Calculated properties

Calculations on BaMn2Sb2 in I4/mmm with r2SCAN+rVV10 yield an rms atomic displacement of barium per Cartesian direction at 0 K of 0.044 angstrom, an rms atomic displacement of manganese per Cartesian direction at 0 K of 0.049 angstrom and an rms atomic displacement of antimony per Cartesian direction at 0 K of 0.040 angstrom.
With r2SCAN+rVV10, we obtain for NbSbF10 in P-1 an ω_max of 780 1/cm, a highest zone-centre LO frequency of 780 1/cm, an average phonon frequency of 312 1/cm, a Debye temperature from the mean lattice vibrational frequency of 599 K, a largest gap in the phonon spectrum of 160 1/cm and a ZPE of 58.1 meV/atom.
With r2SCAN meta-GGA, we obtain for YAgCr2O8 in I-4 a vibrational contribution to the free energy at 50 K of 71 meV/atom, a vibrational contribution to the free energy at 100 K of 69 meV/atom, a vibrational contribution to the free energy at 200 K of 58 meV/atom, a vibrational contribution to the free energy at 298 K of 40 meV/atom, a vibrational contribution to the free energy at 600 K of -50 meV/atom and a vibrational contribution to the free energy at 1000 K of -225 meV/atom.
With r2SCAN meta-GGA, we obtain for Sc5AsSe4 in Immm a Drude plasma energy of 5.2 eV, a square root of the mean-square Fermi velocity of 0.62 ×10⁶ m/s, a D(EF) including both spins of 0.54 per eV per atom, a total e–ph coupling constant of 0.63, an electron-phonon coupling parameter for transport of 0.88 and a median phonon energy weighted by α_tr²F(ω)/ω of 14 meV.
With r2SCAN meta-GGA, we obtain for Tb2OSeF2 in P63/m (evaluated at temperature T = 600 K) a third- to second-order force ratio F3/F2 in percent at classical thermal displacements of 22, a 4ph percentage of the scattering rate of heat-carrying modes of 9 and a Wigner coherence term as a percentage of total κL of 22.
With r2SCAN+SOC, we obtain for conduction electrons in SrNb2O4 in Pbcm a Seebeck coefficient at 300 K and a carrier concentration of 1e+18 cm⁻³ of -628 uV/K, a Seebeck coefficient at 300 K and a carrier concentration of 1e+19 cm⁻³ of -430 uV/K, a Seebeck coefficient at 300 K and a carrier concentration of 1e+20 cm⁻³ of -236 uV/K and a Seebeck coefficient at 300 K and a carrier concentration of 1e+21 cm⁻³ of -62 uV/K.
Calculations on CuRu2O6 in P42/mnm with r2SCAN meta-GGA yield an rms atomic displacement of copper per Cartesian direction at 298 K of 0.064 angstrom, an rms atomic displacement of ruthenium per Cartesian direction at 298 K of 0.054 angstrom and an rms atomic displacement of oxygen per Cartesian direction at 298 K of 0.077 angstrom.
Calculations on Ba2VN3 in Cmce (at 600 K) with r2SCAN meta-GGA yield a phononic part of the thermal conductivity for heat flow along the crystallographic a axis of 1.8 W/(m K), a lattice thermal conductivity along the b axis of 0.84 W/(m K) and a κph ∥ c of 1.1 W/(m K).
With r2SCAN meta-GGA, we obtain for Ga2GeO5 in Cmcm (at 300 K) a heat-carrier mean free path (median) of 20 nm, a median vg of heat-carrying phonons of 3.3 km s⁻¹ and a median relaxation time τ of the heat carriers of 3.7 ps.
With r2SCAN meta-GGA, we obtain for skutterudite iridium triantimonide a hole Fröhlich polaron binding energy of 1 meV and a large-polaron binding energy for electrons of 2 meV.
Calculations on YNbRh2Sb2 in Pmn21 with r2SCAN+SOC (remark: The undoped crystal's own electrons and holes change the coefficient by 10 μV/K or more up to 10¹⁸ per cm³ at 600 K and up to 10¹⁹ at 900 K, and the second set's often at heavier doping and lower temperature too. Those values hang on the gap, and on giving electrons and holes the same relaxation time. HSE06 gives these bands a gap of 1.07 eV) yield a Seebeck coefficient Sa of the undoped material at 600 K of 262 uV/K, a Seebeck coefficient Sa of the undoped material at 900 K of 157 uV/K, a thermopower S (undoped, b direction, 600 K) of -560 uV/K, a thermopower S (undoped, b direction, 900 K) of -278 uV/K, a c-axis Seebeck coefficient αc (undoped, T = 600 K) of -222 uV/K and a c-axis Seebeck coefficient αc (undoped, T = 900 K) of -221 uV/K.
With r2SCAN meta-GGA, we obtain for YSiO in R-3m a mean onsite force constant of the yttrium atoms of 193 N/m, a mean onsite force constant of the silicon atoms of 173 N/m and a mean onsite force constant of the oxygen atoms of 155 N/m.
As measured, NbB2 (P6/mmm) has an electron–phonon coupling constant of 0.36 (polycrystal, by McMillan's formula, McMillan formula from calorimetric Tc and Debye temperature) and a superconducting temperature of 0.62 K (conflicting reports). With r2SCAN meta-GGA, we obtain for NbB2 (niobium diboride) in I41/amd a total e–ph coupling constant of 0.69, a partial λ of the lowest three phonon branches relative to λ_tot of 36 %, a superconducting critical temperature Tc of 9.3 K, an anisotropic Tc of 9.8 K, a critical temperature Tc estimated with McMillan's equation of 10 K and a critical temperature Tc estimated with the Allen–Dynes equation of 11 K.
With r2SCAN+SOC, we obtain for electrons in Ba2SrCaSb2O in Immm (remark: The undoped crystal's own electrons and holes change the coefficient by 10 μV/K or more up to 10¹⁸ per cm³ at 900 K, and the second set's often at heavier doping and lower temperature too. Those values hang on the gap, and on giving electrons and holes the same relaxation time. r2SCAN usually makes a gap too narrow. HSE06 gives these bands a gap of 0.76 eV) a Seebeck coefficient at 300 K and a carrier concentration of 1e+18 cm⁻³ of -324 uV/K, a Seebeck coefficient at 300 K and a carrier concentration of 1e+19 cm⁻³ of -146 uV/K and a Seebeck coefficient at 300 K and a carrier concentration of 1e+20 cm⁻³ of -43 uV/K.
Calculations on conduction electrons in Ag2CdSiSe2S2 in C2 with r2SCAN+SOC yield a (S²σ/τ)_max at T = 300 K of 1.7 ×10¹⁰ W/(m K² s), a (S²σ/τ)_max at T = 600 K of 4.6 ×10¹⁰ W/(m K² s) and a (S²σ/τ)_max at T = 900 K of 8.2 ×10¹⁰ W/(m K² s).
Calculations on Na4NpO5 in I4/m with r2SCAN and HSE06 yield a highest LO frequency of the IR-active modes of 692 1/cm.